Calculated properties

With r2SCAN+rVV10, we obtain for Ag2BiInS4 in Pmn21 a rms displacement at 298 K (In, a) of 0.129 Å, a rms displacement at 298 K (In, b) of 0.160 Å, a rms displacement at 298 K (In, c) of 0.148 Å, a rms displacement at 298 K (S, a) of 0.132 Å, a rms displacement at 298 K (S, b) of 0.160 Å and a rms displacement at 298 K (S, c) of 0.166 Å. With HSE06 with spin–orbit coupling, we obtain for Bi3 In1 Se6 in R3m, rhombohedral a undoped Seebeck coefficient (c, 600 K) of 154 μV/K and a undoped Seebeck coefficient (c, 900 K) of 175 μV/K. With r²SCAN, we obtain for Ca6 N2 P1 in C2/m, monoclinic an electrons outside the atoms per formula unit of 0.72. Calculations on the AlGaAs₂(001)/LaRh₃ interface with r²SCAN yield an interface energy of -0.51 J/m². Calculations on Sr4V2O4(Se2O5)(SeO3)4 in Fdd2 (on the r2SCAN structure) with G0W0@HSE06 yield a calculated band gap of 5.44 eV. Experiment gives it a band gap of 2.66 eV (powder, UV-vis diffuse reflectance). With r2SCAN with HSE06 band edges, we obtain for Sc on Y's site in YSc2N3 in P-3m1 (in the growth that favours it most) a formation energy with Fermi level in mid gap of -0.08 eV. With r2SCAN+rVV10 with HSE06 band edges, we obtain for the rhombohedral BiAlO₃(11-20)/cubic GaSb(110) heterojunction a conduction offset (film less substrate) of -0.10 eV. With r²SCAN, we obtain for GaAlO3 in R32 a refractive indices for light polarised (across c) of 1.886 and a refractive indices for light polarised (along c) of 1.862. With HSE, we obtain for the point defect Ag_Ta in Ta₂O₅ glass (mean over sites) (remark: this method missed its lab check; a learned potential made the glass) a vertical level above valence band (charge -1 to -2) of 3.75 eV, a vertical level below conduction band (charge -1 to -2) of 1.10 eV, a vertical level above valence band (charge -2 to -1) of 0.82 eV, a vertical level below conduction band (charge -2 to -1) of 4.02 eV, a vertical level above valence band (charge -3 to -2) of 0.84 eV and a vertical level below conduction band (charge -3 to -2) of 4.05 eV. Calculations on orthorhombic Cr₂B with r2SCAN with spin–orbit coupling yield a magnetic anisotropy constant of 0.17 MJ/m³ and a magnetic anisotropy energy of 0.015 meV per magnetic atom. With r2SCAN+U, we obtain for CuZnAuO4 in Imma a field gradient Vzz (Au) of -9.78 ×10²¹ V/m², a field gradient's asymmetry (Au) of 0.16, a quadrupole coupling size (Au) of 129 MHz and a highest NQR line (Au) of 65.0 MHz. Calculations on the point defect Nb_Ti in Mg4 N4 Ti1 in P-1, triclinic with r2SCAN with HSE06 band edges (remark: further charges may be stable) yield a transition level above valence band (+1/0) of 2.74 eV and a transition level below conduction band (+1/0) of 0.04 eV. Calculations on Al2 Au2 Ca1 Zn1 in P-3m1, trigonal with r²SCAN yield a field gradient Vzz (Au) of 11.9 ×10²¹ V/m² and a field gradient's asymmetry (Au) of 0.00. With r2SCAN with HSE06 band edges, we obtain for the point defect La_Ba in Ba1 O7 Si2 Zn2 in Cmcm, orthorhombic (in the growth that favours it most) (remark: further charges may be stable) a formation energy with Fermi level at valence band top (charge +1) of -2.60 eV. Calculations on C2 Ir1 La1 in Amm2, orthorhombic with r²SCAN yield a quadrupole coupling size (Ir) of 1326 MHz and a highest NQR line (Ir) of 664 MHz. With r2SCAN with HSE06 band edges, we obtain for the point defect Oᵢ in I6 Li2 O18 Pt1 in P3, trigonal (in equilibrium with the phases into which the crystal would decompose) a formation energy with Fermi level at valence band top (charge +2) of -0.95 eV and a formation energy with Fermi level at valence band top (charge +1) of 0.49 eV. With r2SCAN with spin–orbit coupling, we obtain for GdPtSb in F-43m a magnetic anisotropy constant of -0.91 MJ/m³ and a magnetic anisotropy energy of -0.41 meV per magnetic atom. Calculations on cubic PbVO₃ with r2SCAN+U yield a bulk over shear modulus of 2.53. Calculations on Ga1 La3 N1 in Cmcm, orthorhombic with r2SCAN+rVV10 yield a volume of 25.5 Å³/atom. With r²SCAN, we obtain for the Mössbauer hyperfine parameters of 197Au in Au4 Cu4 Pt1 in I4/mmm, tetragonal a quadrupole splitting (Au) of -0.93 mm/s, a field gradient Vzz (Au) of -8.81 ×10²¹ V/m² and a field gradient's asymmetry (Au) of 0.06. Calculations on Ba2AgSi in R3m with r2SCAN+rVV10 yield a field gradient Vzz (Ag) of 23.2 ×10²¹ V/m², a field gradient's asymmetry (Ag) of 0.02, a field gradient Vzz (Si) of -0.87 ×10²¹ V/m² and a field gradient's asymmetry (Si) of 0.20. Calculations on As2 Zr1 in Pnma, orthorhombic with HSE06 with spin–orbit coupling yield a undoped Seebeck coefficient with scattering by density of states (300 K) of 2 μV/K. With r²SCAN, we obtain for Ga3 La1 Pt2 in Cmcm, orthorhombic a field gradient's asymmetry (La) of 0.09, a field gradient Vzz (Pt) of -6.54 ×10²¹ V/m² and a field gradient's asymmetry (Pt) of 0.15. Calculations on La1 Ni9 Sc2 in R-3m, rhombohedral with r2SCAN with spin–orbit coupling yield a magnetic anisotropy constant of -0.099 MJ/m³ and a magnetic anisotropy energy of -0.011 meV per magnetic atom.